DFT results

Compound & Space group & expt. & Functional & Volume [Å³ per atom] \\
\hline
rhombohedral AlGeSe & R-3m & - & rev-vdW-DF2 & 25 \\
tetragonal In3BiTe2 & I4/mmm & - & r2SCAN+rVV10 & 30 \\
LiMgSbO4 & P4122 & - & r2SCAN+rVV10 & 11 \\
BaCdS2 & Pnma & volume = 26.38 Å³/atom (diffraction) & r2SCAN+rVV10 & 26 \\
monoclinic Nb8La3O24 & C2/m & - & r2SCAN & 14 \\
NiGeO2 & P21/c & - & r2SCAN+U & 14 \\
cubic Laves phase Ir2Sc & - & volume = 16.53 Å³/atom (diffraction) & r2SCAN & 17 \\
La12Co5In & Immm & - & r2SCAN & 29 \\
murashkoite (iron monophosphide) & - & volume = 11.80 Å³/atom (diffraction) & r2SCAN & 11 \\
hexagonal PtFe3 & P-6m2 & PtFe3 (Pm-3m): volume = 14.49 Å³/atom (diffraction) & r2SCAN & 13 \\
tetragonal IrZr4 & I4/m & - & r2SCAN & 21 \\
triclinic Cu5Na2Si4O14 & P-1 & - & r2SCAN+U & 12 \\
rhombohedral ordered YTe0.5S0.5 & R3m & - & r2SCAN & 25 \\
monoclinic CeRb2O3 & C2/m & - & HSE06 & 19 \\
cubic AgNi4Sc & F-43m & - & r2SCAN & 13 \\
cubic Ga6Pt7Sc4 & Im-3m & - & r2SCAN & 16 \\